Computed values

Compound  Symmetry  Case  Functional  Remark  Result  lab value
MgFe2  Fd-3m, no. 227  Pb at the Mg position, 1/8 substitution  r²SCAN  doubtful  substitution energy 0.25 eV  -
CoAl3 (100)  P42/mnm, no. 136  slab thickness = 15.5 Å  HSE  -  theoretical Eg 0.00 eV  -
Pt2S3  C2/m, no. 12  B at the S position (site 3 of 3), 1/18 substitution  r²SCAN+D3(BJ)  -  substitution energy 1.15 eV  -
Ca3Pd2Sn3 (010)  C2/m, no. 12  slab thickness = 6.9 Å  BEEF-vdW  doubtful: it includes the strain energy of another functional's geometry  E_surf 0.98 J m⁻²  -
WMoS3Se  P-3m1, no. 164  P at the Se position, 1/6 substitution  r²SCAN+D3(BJ)-ATM  -  substitution energy 1.34 eV  -
MgInBr3  Pnma  -  r²SCAN  -  mean atomic volume 29.3 Å^3/atom  volume 28.69 Å³/atom (diffraction)
CoPd5 (100)  Cmmm, no. 65  slab thickness = 7.6 Å  HSE03  -  net spin moment 0.70 μB per atom  -
Lu3TaO7  C2221, no. 20  Pb at the Lu position (7-fold site), 1/12 substitution  r²SCAN+rVV10  -  net spin magnetization integrated over the cell 1 μB; largest single-site spin moment (m_max) 0.213 μB  -
Ti5Ga3 (101)  I4/mcm, no. 140  slab thickness = 8.9 Å  r²SCAN  -  net spin moment 0.51 μB per atom  -
double perovskite Ba2MgMoO6  -  -  GGA-PBEsol  -  formation energy per atom -2.79 eV atom⁻¹  -
Co2AlSi2 (10-10)  P-3m1, no. 164  slab thickness = 6.7 Å  SevenNet-l3i5 (machine-learned potential)  -  E_surf 1.97 J m⁻²  -
Mo2SSe2Te  -  sheet  DFT-LDA  doubtful  electron affinity (EA) 4.26 eV  -